DFT results

formula & symmetry & case & functional & remark & volume [A^3/atom] & experimental value \\
\hline
monoclinic SbS$_2$ & C2/m, No. 12 & -1% biaxial strain in the (001) plane & r2SCAN+D3(BJ) & - & 22.9 & - \\
orthorhombic CdZn$_2$SSe$_2$ & Imm2, No. 44 & - & PET-MAD-S 1.6+D3(BJ) (machine-learned potential) & - & 23.1 & - \\
rhombohedral Ge$_2$Si$_3$C$_2$ & R3m, No. 160 & at 6 GPa & GFN1-xTB (tight binding) & - & 15.6 & - \\
Cd2HgSeTe2 & Cm & - & Stillinger-Weber (force field) & - & 31.7 & - \\
trigonal LiI & P$\bar{3}$m1, No. 164 & -0.5% uniaxial strain along [1-100] & vdW-DF2 & - & 34.5 & unstrained LiI (Fm-3m): volume 27.00 Å³/atom (diffraction) \\
rhombohedral CaGeTe$_2$ & R$\bar{3}$m, No. 166 & at 1 GPa & PET-OMat-S (machine-learned potential) & - & 29.6 & - \\
tetragonal LuSbTe & I4/mmm, No. 139 & - & PBEsol & - & 26.2 & - \\
MoSi2-type Au$_2$Al & I4/mmm, No. 139 & -0.8% uniaxial strain along [110] & PBEsol & - & 16.1 & - \\
tetragonal CoAu$_3$ & P4/mmm, No. 123 & - & PBEsol & not the ground state & 15.5 & - \\
monoclinic Sn$_5$SSe$_4$ & C2/m, No. 12 & - & HSE12s & - & 26.6 & - \\
CaMg2As2 & P-3m1 & - & PBEsol & - & 22.9 & volume 23.26 Å³/atom (diffraction) \\
Sr2AgGa & Fm-3m & - & r2SCAN-L & - & 29.5 & - \\
rhombohedral AlBN$_2$ & R3m, No. 160 & +3% biaxial strain in the (0001) plane & PBEsol & - & 8.6 & - \\
monoclinic Ga$_3$BP$_4$ & Cm, No. 8 & - & GAM & - & 18.3 & - \\
hexagonal ReIr$_3$ & P6$_3$/mmc, No. 194 & - & TPSS & - & 14.3 & - \\
orthorhombic TaNbAu$_8$ & Cmmm, No. 65 & - & HSE06 & - & 17.5 & - \\